{"compound": "Ba3Ti2O7", "space_group": "Fmm2, orthorhombic", "method": "AM05", "remark": "doubtful", "hole effective mass (harmonic mean over directions) [m_e]": 1.361}
{"compound": "B27 titanium monosilicide", "system": "-3.6% uniaxial strain along [010]", "method": "PBE", "density of states within about 0.2 eV of the Fermi energy [states/eV per atom]": 0.357, "strain energy E_s [meV atom⁻¹]": 13.17, "uniaxial stress σ (positive in tension) [GPa]": -7.471}
{"compound": "ZrTaC2", "space_group": "P4/mmm, tetragonal", "method": "PBEsol", "crystal density [g/cm³]": 10.49, "average nearest-neighbor distance [angstrom]": 2.264}
{"compound": "NiRu", "space_group": "Pmm2, orthorhombic", "system": "on the lattice of NiFe", "method": "PBEsol", "density of states within about 0.2 eV of the Fermi energy [states/eV per atom]": 1.129}
{"compound": "AlBiFe2O6", "space_group": "R3", "system": "-0.75% uniaxial strain along [0001]", "method": "SCAN", "net magnetization [Bohr magnetons per atom]": 0.00}
{"compound": "BaCaHf2O6", "space_group": "Pm", "method": "LDA", "hole effective mass (harmonic mean over directions) [m_e]": 1.661}
{"compound": "ZrTa7C8", "space_group": "I4/mmm, tetragonal", "system": "+1.2% biaxial strain in the (001) plane", "method": "PBEsol", "strain energy E_s [meV atom⁻¹]": 7.769, "avg. in-plane stress (+ = tension) [GPa]": 9.165}
{"compound": "Zr2Ta3", "space_group": "R-3m", "method": "PET-OMat-S (machine-learned potential)", "ΔE_f [eV atom⁻¹]": 0.13}
{"compound": "Pt3NiAl4", "space_group": "R3", "method": "LAK", "remark": "doubtful", "density of states within about 0.2 eV of the Fermi energy [states/eV per atom]": 0.169}
{"compound": "SnSi3O8", "space_group": "C2/m, monoclinic", "method": "GW (G₀W₀@PBE)", "calculated VBM–CBM gap [eV]": 5.85}
{"compound": "alpha-plumbous oxide", "method": "LDA", "calculated E_g (direct) [eV]": 2.181, "expt.": "smallest direct gap 2.84 eV (300 K, optical absorption)"}
{"compound": "La4AgAuCu2Se8", "space_group": "P2, monoclinic", "system": "-3% uniaxial strain along [010]", "method": "PBEsol", "longest center-to-vertex distance in the Cu coordination polyhedron [angstrom]": 2.415, "mean transverse normal strain [%]": 1.094}
{"compound": "germanium monohydride (GeH)", "space_group": "P-3m1, trigonal", "method": "LDA", "shear modulus (VRH average) [GPa]": 22.12, "VRH-averaged elastic modulus E [GPa]": 52.53, "C11 [GPa]": 113.6, "C12 [GPa]": 32.00, "C13 [GPa]": 9.68}
{"compound": "Co4InTl", "space_group": "P-6m2", "method": "PBE", "net magnetization [Bohr magnetons per atom]": 0.71}
{"compound": "NaMnAs", "space_group": "P4/nmm, tetragonal", "system": "-1.2% biaxial strain in the (110) plane", "method": "MACE-MPA-0+D3(BJ) (machine-learned potential)", "mean atomic volume [Å³ per atom]": 17.4, "expt.": "unstrained NaMnAs (P4/nmm): volume 20.87 Å³/atom (diffraction)"}
{"compound": "GeSi3C4", "space_group": "Pmm2, orthorhombic", "system": "-2% biaxial strain in the (001) plane", "method": "LAK", "density of states within about 0.2 eV of the Fermi energy [states/eV per atom]": 0.179}